According to r2SCAN+D3(BJ), Ba2LaNbO6 (C2/m) has a volume of 16.0 Å³/atom. Experimentally, it has a volume of 16.10 Å³/atom (diffraction).
According to DFT (PBEsol), Al6NP5 (P3m1) has a volume of 18.7 Å³/atom.
At the MACE-MPA-0 (machine-learned potential) level, HfSe (P6$_3$/mmc) shows a volume of 19.4 Å³/atom.
According to DFT (PBEsol), zinc-blende CdTe (F-43m) (+1% biaxial strain in the (110) plane) has a volume of 34.5 Å³/atom. In experiments on unstrained CdTe (F-43m), the volume is 34.01 Å³/atom (diffraction).
At the DFT-LDA level, Cs2TaNbO6 (R3m) shows a volume of 13.9 Å³/atom.
According to DFT (PBEsol), Ga3Al2N4P (R3m) (-0.5% biaxial strain in the (10-10) plane) has a volume of 12.4 Å³/atom.
According to rMS-RPBEl, PtMoHf$_2$ (Fm$\bar{3}$m) has a volume of 17.6 Å³/atom.
At the HSE06 hybrid DFT level, V$_2$Rb$_2$Br$_5$Cl (Amm2) (remark: not the ground state) shows a volume of 31.4 Å³/atom.
According to r2SCAN meta-GGA, Ga$_4$InAgTe$_3$SSe$_4$ (Cm) has a volume of 27.8 Å³/atom.
At the HSE06 hybrid DFT level, Li$_{10}$N$_3$Br (P$\bar{6}$m2) ((0001)-plane biaxial strain: +1%) shows a volume of 13.0 Å³/atom.
At the DFT (PBEsol) level, SrRuO3 (I4/mcm) (+1% biaxial strain in the (110) plane) shows a volume of 12.0 Å³/atom. Measurements on unstrained SrRuO3 (Pnma) find a volume of 12.08 Å³/atom (diffraction).
At the LAK level, KAgTe (P63/mmc) shows a volume of 33.3 Å³/atom.
At the AM05 level, CuAgCaSi$_2$ (I$\bar{4}$m2) (at a pressure of 4.5 GPa) shows a volume of 16.4 Å³/atom.
According to DFT (PBEsol), SiSn (R$\bar{3}$m) (+1% [0001] uniaxial strain) has a volume of 26.7 Å³/atom.
At the vdW-DF3-opt2 level, GaAlW$_2$S$_8$ (Cm) shows a volume of 18.5 Å³/atom.
According to HISS+SOC, Ag4 S1 Se1 Te4 Ti2 (Cm, monoclinic) has a volume of 28.9 Å³/atom.
According to HSE06 hybrid DFT, ScAgGa (P-6m2) (+1.5% uniaxial strain along [1-100]) has a volume of 18.8 Å³/atom.
At the r2SCAN meta-GGA level, zincblende SnC shows a volume of 16.1 Å³/atom.
At the MACE-MPA-0+D3(BJ) (machine-learned potential) level, monoclinic As2Se3 (P21/c) (-2% uniaxial strain along [001]) (remark: doubtful: it relaxed to a cell whose proportions differ from the given one's by over 8%) shows a volume of 25.5 Å³/atom. Experiment gives unstrained As2Se3 (P21/c) a volume of 25.62 Å³/atom (diffraction).
At the DFT (PBEsol) level, Nb$_3$TaP$_2$N$_2$ (Cm) shows a volume of 13.2 Å³/atom.
According to PET-OMat-S (machine-learned potential), Al$_2$NP (R3m) ((0001)-plane biaxial strain: -3%) has a volume of 14.5 Å³/atom.
According to r2SCAN+D4, cubic perovskite MgRbCl$_3$ has a volume of 24.8 Å³/atom. Experiment gives MgRbCl3 (P63/mmc) a volume of 25.54 Å³/atom (diffraction).
According to r2SCAN meta-GGA, GeSn$_5$C$_2$ (R3m) has a volume of 22.3 Å³/atom.
According to optB88-vdW, PtTe5 (Cmmm) (at 1.5 GPa) has a volume of 29.3 Å³/atom.
At the SCAN level, TiNbP2 (R3m) shows a volume of 15.7 Å³/atom.
At the PET-OMat-S (machine-learned potential) level, RbCsHCl (R3m) ((0001)-plane biaxial strain: +1.6%) shows a volume of 36.6 Å³/atom.
At the DFT-LDA level, rocksalt NbC ((110)-plane biaxial strain: +1%) shows a volume of 11.2 Å³/atom. In experiments on unstrained NbC (Fm-3m), the volume is 11.16 Å³/atom (diffraction).
At the PET-OMAD-S (machine-learned potential) level, HfZrO4 (P-4m2) (1 + 1 superlattice) shows a volume of 11.0 Å³/atom.
At the DFT (PBEsol) level, La$_3$As$_2$O (Immm) shows a volume of 24.4 Å³/atom.
According to r2SCAN meta-GGA, InScN$_2$ (R3m) (+0.75% [0001] uniaxial strain) has a volume of 15.1 Å³/atom.
At the PET-OMAD-S (machine-learned potential) level, Ga$_2$InSb$_3$ (Imm2) shows a volume of 30.4 Å³/atom.
According to DFT (PBEsol), Bi$_2$HfBa (R$\bar{3}$m) ((0001)-plane biaxial strain: +2%) has a volume of 33.4 Å³/atom.